[DFT (PBE)] HfTiGe2 (Pmma) (remark: doubtful): volume = 17.9 Å³/atom
[DFT (PBEsol)] cubic Laves phase HfZn2: volume = 15.8 Å³/atom; vs lab value: volume = 16.34 Å³/atom (diffraction)
[PBE+D3(BJ)] GaB3N3As (Cm): volume = 12.0 Å³/atom
[PET-OMat-S (machine-learned potential)] K2SeO (P63mc, hexagonal), [0001] axis strained uniaxially by -1.6%: volume = 26.6 Å³/atom
[rVV10] ZnCuS2 (P4/nmm, tetragonal), 2 GPa: volume = 19.0 Å³/atom
[PET-OMat-S (machine-learned potential)] InGa3Al2N6 (P-4m2), -0.75% biaxial strain in the (110) plane: volume = 11.9 Å³/atom
[PBE+D3(BJ)] W3MoS5Se3 (Pm, monoclinic): volume = 18.3 Å³/atom
[PBE+D3(BJ)] MoReS4 (P-6m2): volume = 17.0 Å³/atom
[AM05] NaCuCl2 (P4/mmm, tetragonal): volume = 18.6 Å³/atom
[revPBE] molybdenum dinitride (P63/mmc, hexagonal): volume = 9.6 Å³/atom
[DFT (PBEsol)] Li2AuCl3 (P-3m1, trigonal): volume = 17.9 Å³/atom
[CHGNet 0.3.0+D3(BJ) (machine-learned potential)] stannic oxide (P63mc, hexagonal), +3% biaxial strain parallel to (0001): volume = 13.1 Å³/atom; vs lab value: unstrained SnO2 (P42/mnm): volume = 11.91 Å³/atom (diffraction)
[DFT (PBE)] SrPbZr2O6 (Pmm2, orthorhombic): volume = 14.8 Å³/atom
[vdW-DF2] B2NP (P-6m2, hexagonal): volume = 13.9 Å³/atom
[PET-OMat-S+D3(BJ) (machine-learned potential)] Al3InN4 (Cmmm): volume = 9.4 Å³/atom
[rev-vdW-DF2] ScGe2SbS5 (P3m1, trigonal): volume = 21.4 Å³/atom
[vdW-DF-C09] SbBN2 (R3m, rhombohedral): volume = 10.9 Å³/atom
[PBE+D3(BJ)] W3MoS8 (Imm2, orthorhombic), [100] axis strained uniaxially by -4.5%: volume = 16.8 Å³/atom
[TPSS] wurtzite aluminum antimonide (P63mc, hexagonal): volume = 29.9 Å³/atom; vs lab value: AlSb (F-43m): volume = 28.86 Å³/atom (diffraction)
[DFT (PBEsol)] TaReS2Te2 (Imm2, orthorhombic), +1.5% biaxial strain parallel to (010): volume = 22.5 Å³/atom
[DFT (r2SCAN)] Sn2GeSiO8 (Pm, monoclinic): volume = 10.3 Å³/atom
[PET-OMat-S (machine-learned potential)] MoWO5 (I4mm, tetragonal): volume = 18.7 Å³/atom
[MACE-MPA-0 (machine-learned potential)] SrMnBi2 (I-4m2, tetragonal), [110] axis strained uniaxially by +1.5%: volume = 30.7 Å³/atom; vs lab value: unstrained SrMnBi2 (I4/mmm): volume = 30.32 Å³/atom (diffraction)
[DFT (r2SCAN)] Sr2HfTiO6 (I4/m, tetragonal): volume = 12.8 Å³/atom